Simulation summary

Calculations on Ba2LaNbO6 (#87) (uniaxial strain ε = +0.8% along [100]) with r2SCAN+rVV10 yield a volume of 16.1 A^3/atom. As measured, unstrained Ba2LaNbO6 (C2/m) has a volume of 15.61 Å³/atom (300 K, diffraction).

Calculations on ordered Ga0.5Al0.5BSb2 (#25) (+3% (001) biaxial strain) with GGA-PBEsol yield a volume of 23.8 A^3/atom.

With r2SCAN meta-GGA, we obtain for BaRuRhP2 (I-4m2) a volume of 19.9 A^3/atom.

Calculations on LaNbAl4 (#216) with HSE06 hybrid DFT yield a volume of 19.1 A^3/atom.